Computed values

2H-YCuO2 (P63/mmc), -1.5% biaxial strain in the (0001) plane; r2SCAN; average electron effective mass: 0.73 m₀
h-BN (P63/mmc), -4.5% biaxial strain in the (0001) plane, other dimensions held; GW (G0W0 from PBEsol); computed smallest direct gap: 5.687 eV; vs observed: BN (hexagonal (h-BN), P63/mmc): smallest direct gap 6.4 eV (film, 300 K, photocurrent spectroscopy)
cubic GeMg2Se4 (Fd-3m); r2SCAN; cell parameter a: 10.88 Å; density ρ: 4.509 g/cm^3; ⟨d_NN⟩: 2.490 Å; d_min(Mg–first shell): 2.688 Å; largest Mg–ligand distance in the first coordination shell: 2.688 Å
tetragonal FeZn2 (I4/mmm), parallel spins; r2SCAN; mean atomic volume: 13.0 A^3/atom
SrCaO2 (P-3m1); MACE-MPA-0 (machine-learned potential); c44: 28.77 GPa; ν_VRH: 0.283; polycrystalline longitudinal sound velocity: 6.154 km/s; v_t (polycrystal): 3.386 km/s; Debye temperature from elastic wave velocities: 446.7 K
cubic BaBr6Ge (Fm-3m); PBEsol; ν_VRH: 0.381
Ta3SnGe5 (C2); HISS+SOC; computed band gap: 0.00 eV
orthorhombic GaNb (Pnma); HISS; B_0: 181 GPa
trigonal AlInPSb (P3m1); PBEsol; B_0: 59 GPa
monoclinic GaI4In2Rb (P2/m); PBEsol; ⟨d⟩ from the Rb site to its 6 NNs: 3.497 Å
IrPt4Al5 (P4/mmm); LDA; density of electronic states g(E) within roughly 0.2 eV on either side of the Fermi level: 0.377 states/eV per atom
tetragonal C4MoZr4 (I4/m); PBEsol; min. optical phonon freq. at Γ (imag. as negative): 186.4 cm⁻¹